Simulation summary

NaI [Fm-3m] / revTPSS / a-axis lattice constant 6.498 Å; vs experimental value: a = 6.46 Å (300 K)
CaB6 [Pm-3m] / revTPSS / formation energy -0.41 eV/atom; vs experimental value: formation enthalpy = -28.6 kcal/mol (298 K)
zinc-blende AlAs [F-43m] / LAK / zone-center transverse-optic mode frequency ω_TO 362 cm^-1; vs experimental value: zone-centre TO phonon = 44.89 meV (single crystal, 300 K, infrared reflectivity)
NdB6 [Pm-3m, cubic] / PBE0 / bulk modulus B_0 184 GPa; vs experimental value: bulk modulus = 205 GPa (single crystal, 200 K, ultrasonic)
zircon-type LuVO4 [I41/amd], on the r2SCAN structure / DD-r²SCANH with spin-orbit coupling / calculated band gap 5.45 eV; vs experimental value: band gap = 3.76 eV (optical absorption)
ε-Cu3Sn [Cmcm, orthorhombic] / r²SCAN+D3 / average volume per atom 13.7 A^3/atom; vs experimental value: volume = 14.27 Å³/atom (293 K, diffraction)
PbCuAsS3 [Pmn21, orthorhombic] / DFT (LDA) (remark: of the electrons alone, at long wavelengths) / refractive index n 3.36 / linear birefringence 0.156
millerite (NiS) / LAK / formation energy -0.48 eV/atom; vs experimental value: formation enthalpy = -82 kJ/mol (millerite, 298.15 K)
ZrSiS [P4/nmm, tetragonal] / OFR2 / average volume per atom 16.9 A^3/atom; vs experimental value: volume = 16.86 Å³/atom (diffraction)
α-CuSCN / DFT-HSE06 / calculated min. direct gap 3.69 eV; vs experimental value: CuSCN (rhombohedral beta-CuSCN, R3m): smallest direct gap = 3.84 eV (film, UV-vis absorption)
Sr2YNbO6 [P21/c, monoclinic] / DFT (LDA) / calculated min. direct gap 3.47 eV; vs experimental value: band gap = 3.9 eV (powder, diffuse reflectance)
skutterudite CoAs3 [Im-3] / r²SCAN+D4 / bulk modulus B_0 128 GPa; vs experimental value: bulk modulus = 101 GPa (skutterudite)
EuPd2Si2 [I4/mmm, tetragonal] / RPBE / spin moment of europium 6.66 μB
Na2SO3 [P-3] / DFT-PBEsol / average volume per atom 13.2 A^3/atom; vs experimental value: volume = 13.10 Å³/atom (diffraction)
wadeite-type K2Si4O9 / optB88-vdW / a-axis lattice constant 6.633 Å / length of lattice vector c 9.597 Å; vs experimental value: a = 6.612, c = 9.51 Å (diffraction)
hexagonal CdSe / optB86b-vdW / single-crystal elastic constant C33 77.2 GPa / single-crystal elastic constant C44 11.3 GPa / single-crystal elastic constant C66 12.4 GPa; vs experimental value: C33 = 84.3 GPa (hexagonal, single crystal, 298 K), C44 = 13.15 GPa (wurtzite, single crystal, 298 K, adiabatic), C66 = 14.45 GPa (single crystal, 298 K, constant electric field)
BiCdO2Cl [P21/m, monoclinic], after r2SCAN+rVV10 structural relaxation / G0W0 from r²SCAN, plus r²SCAN's shift by spin-orbit coupling / calculated band gap 4.56 eV
elpasolite Cs2AgBiBr6 / MS2 / average volume per atom 36.2 A^3/atom
B1 LiH / PET-OMAD, harmonic, on a structure that the potential relaxed and DFT didn't / zone-center transverse-optic mode frequency ω_TO 546 cm^-1; vs experimental value: zone-centre TO phonon = 583.97 cm⁻¹
rock-salt KBr, after r2SCAN+rVV10 structural relaxation / AFQMC (remark: in a supercell of 8 atoms, carried to the infinite crystal by the RPA) / average volume per atom 34.8 A^3/atom; vs experimental value: volume = 35.94 Å³/atom (diffraction)
CsBi3Se5 [Pnma] / SCAN / a-axis lattice constant 22.872 Å / cell parameter along the b axis 4.170 Å / length of lattice vector c 12.468 Å; vs experimental value: a = 22.74, b = 4.171, c = 12.472 Å (293 K, diffraction, on the paper's own axes)
BaMn2As2 [I4/mmm] / BLYP / formation energy -0.67 eV/atom
Tl-2212 (Tl2Ba2CaCu2O8) / revPBE / average volume per atom 15.8 A^3/atom; vs experimental value: volume = 14.52 Å³/atom (diffraction)
CdCl2-type MnCl2 / HSEsol / average volume per atom 24.2 A^3/atom